According to PET-MAD-S 1.6 (machine-learned potential), Ru3Pt in P-6m2, hexagonal (under biaxial strain of -1.5% in the (0001) plane) has a total energy per atom referenced to zero strain of 10.88 meV/atom and a mean in-plane normal stress in the tension-positive convention of -8.669 GPa.

According to DFT (r2SCAN), Co2GePd2Si5 in P4mm has a volume of 13 Å3/atom.

At the rVV10 level, Ga2B2N3As in Pmm2 shows a distance from B to its farthest first-shell neighbor of 1.699 Å.

At the DFT (PBEsol) level, rock-salt lanthanum arsenide in Fm-3m, cubic (uniaxial [110] strain of +1.5%) shows a frequency of the lowest Γ-point optical mode (negative values denote imaginary frequencies) of 122.2 cm-1.

At the DFT (r2SCAN) level, Ti2HfO5 in Cm, monoclinic (under biaxial strain of +1.2% in the (001) plane) shows a DOS within ~0.4 eV of EF of 0.365 states/eV per atom, a total energy per atom referenced to zero strain of 3.856 meV/atom and a mean in-plane normal stress in the tension-positive convention of 4.156 GPa.

According to DFT (PBE), LuGaO3 in P63/mmc, hexagonal (under biaxial strain of -1.6% in the (11-20) plane) has a strain perpendicular to the (11-20) plane of 1.655 %.

At the DFT (r2SCAN) level, CeAsO in P4/nmm, tetragonal (remark: doubtful: it includes the strain energy of another functional's geometry) shows a heat of formation of -2.4 eV atom⁻¹.

According to PET-OMat-S (machine-learned potential), MoSiC2 in P3m1, trigonal (+3% strain along the [0001] axis, no transverse cell relaxation) has a frequency of the lowest Γ-point optical mode (negative values denote imaginary frequencies) of 169.8 cm-1.

At the DFT (r2SCAN) level, HfZr2TiSi4 in Pm, monoclinic shows a unit cell dimension a of 6.861 Å, a unit cell dimension b of 3.747 Å, a cell length c of 10.44 Å, a density ρ of 6.449 g/cc, a mean nearest-neighbour (NN) spacing of 2.557 Å and a conventional-cell β of 90.09 deg.

According to r²SCAN+D3(BJ), ordered AlP0.75As0.25 in R3m, rhombohedral (sheared by +4.5% between the [1-100] and [0001] axes) has a harmonic average of the effective mass of holes over crystal directions of 0.366 mₑ, a total energy per atom referenced to zero strain of 6.024 meV/atom and a shear stress τ of 2.087 GPa.

At the DFT (PBEsol) level, Ge5SnN8 in I-4 (remark: doubtful) shows a harmonic average of the effective mass of holes over crystal directions of 1.545 mₑ.

According to DFT (PBEsol), PtPdGeSi in Pm, monoclinic (+3% (010) biaxial strain, out-of-plane dimension fixed) has a calculated band gap of 0.0 eV.

According to LDA+U, CuSe2O5 (copper diselenite) in C2/c, monoclinic (remark: not the ground state) has a maximum atom-resolved spin moment of 0.000 Bohr magnetons. In experiments on CuSe2O5 (C2/c), the ordered moment is 0.52 μB (for Cu, at 6 K, by neutron diffraction, on a single crystal).

At the PBE+U level, Cu2Fe2Nb2O9 in P-3c1 shows a volume of 11 Å3/atom.

According to DFT (PBE), an ultrathin sheet of AsTeCl has an ionisation energy of 5.9 eV.

According to PET-OMat-S (machine-learned potential), wurtzite zinc(II) sulfide (sheared by +3.6% between the [11-20] and [1-100] axes) (remark: without LO-TO splitting) has a top zone-centre optical mode of 321 cm-1. As measured, unstrained ZnS (F-43m) has a highest zone-centre phonon of 277.5 cm⁻¹ (16 K, Raman scattering).

According to DFT (r2SCAN), GeSc2SeTe3 in Imm2, orthorhombic (uniaxial [010] strain of +1.6%) (remark: doubtful) has a smallest first-neighbour distance of germanium of 2.797 Å and a distance from Ge to its farthest first-shell neighbor of 3.173 Å.

According to PET-OMat-S (machine-learned potential), FePtNi in P3m1, trigonal (+2% (0001) biaxial strain, out-of-plane dimension fixed) has a total energy per atom referenced to zero strain of 14.29 meV/atom and a mean in-plane normal stress in the tension-positive convention of 8.251 GPa.

At the DFT (PBE) level, wurtzite beryllia in P63mc, hexagonal shows a heat of formation of -2.7 eV atom⁻¹. In experiments on it, the formation enthalpy is -610.9 kJ/mol (298 K).

According to DFT (r2SCAN), Ta3TiSi8 in C222, orthorhombic has a distance from Si to its farthest first-shell neighbor of 3.231 Å.

According to PET-OMAD-S (machine-learned potential), SiO2 in C2 (+2% biaxial strain in the (001) plane, other dimensions held) has a total energy per atom referenced to zero strain of 5.800 meV/atom and a mean in-plane normal stress in the tension-positive convention of 2.696 GPa.

According to optB88-vdW, NaYAsBr in P4/mmm, tetragonal (under biaxial strain of -2% in the (001) plane) (remark: without LO-TO splitting) has a top zone-centre optical mode of 216 cm-1.

According to DFT (LDA), CaWO4 (calcium tungsten oxide) in I41/amd, tetragonal has a calculated lowest direct band-gap energy E_dir of 4.270 eV.

According to SevenNet-l3i5 (machine-learned potential), Mn2InSb in P-6m2, hexagonal has a heat of formation of 0.1 eV atom⁻¹.

According to DFT (PBEsol), AgTaO3 in Pm-3m has a volume of 12 Å3/atom. When AgTaO3 (R3c) is measured, the volume is 12.10 Å³/atom (diffraction).

According to DFT (r2SCAN), Ag12Sn3Sb in Pmm2, orthorhombic has a volume of 19 Å3/atom.

According to DFT (PBEsol), ordered Sc0.5In0.5N in Pm, monoclinic (uniaxial [100] strain of +3%) has a calculated band gap of 1.3 eV.

At the PBE+D3(BJ) level, CuPO2H2 in C2/m shows a density ρ of 3.116 g/cc, a mean nearest-neighbour (NN) spacing of 1.573 Å, a unit cell dimension a of 10.19 Å, a unit cell dimension b of 5.615 Å, a cell length c of 5.268 Å and a conventional-cell β of 114.6 deg.

At the SevenNet-l3i5 (machine-learned potential) level, ZrTaNb2N4 in P3m1, trigonal shows a heat of formation of -1.3 eV atom⁻¹.

According to DFT (PBE), CdSn2O3 in P21/m, monoclinic has a calculated lowest direct band-gap energy E_dir of 0.652 eV.

At the LDA (VWN) level, HfZr5N6 in P-6m2, hexagonal shows a DOS within ~0.4 eV of EF of 0.264 states/eV per atom.

At the PET-OMAD-S (machine-learned potential) level, HfZrSn2S8 in C2/m shows a heat of formation of -1.0 eV atom⁻¹.